Computed values

formula, space group, system, theory, remark, highest optical phonon frequency at Γ [1/cm], measured
CuPdTi, "I4mm, no. 107", -, PET-MAD-S 1.6 (machine-learned potential), without LO-TO splitting, 240, -
C3NbVW, "I4mm, no. 107", -, HSE06, without LO-TO splitting, 781, -
BaMgS2O8, R-3, +2.4% biaxial strain in the (10-10) plane, r²SCAN, without LO-TO splitting, 1158, -
Ti3Ta3Al2C4, P3m1, -, PET-MAD-S 1.6 (machine-learned potential), without LO-TO splitting, 651, -
Cu2O6SiSn, "Pmm2, no. 25", strained +2.25% in shear between [100] and [010], r²SCAN, not the ground state; doubtful: it relaxed to a cell whose proportions differ from the given one's by over 8%; without LO-TO splitting, 960, -
MnP-type NiSi, Pnma, +2% biaxial strain in the (100) plane, r²SCAN, without LO-TO splitting, 397, "NiSi (Pnma): highest zone-centre phonon = 398 cm⁻¹ (film, Raman scattering at room temperature)"
TaRuRhNi, Pmmm, -, MACE-MPA-0 (machine-learned potential), without LO-TO splitting, 214, -
YCu4Zn2, I4/mmm, +2.25% biaxial strain in the (001) plane, SevenNet-0 (machine-learned potential), without LO-TO splitting, 252, -